| formula | space group | method | calculated band gap [eV] | experiment |
|---|---|---|---|---|
| Pb2ZrHfO6 | Cm | revPBE | 3.10 | - |
| full-Heusler GaMnCo2 | - | LDA (VWN) | 0.00 | band gap 0 eV (a metal, no gap) |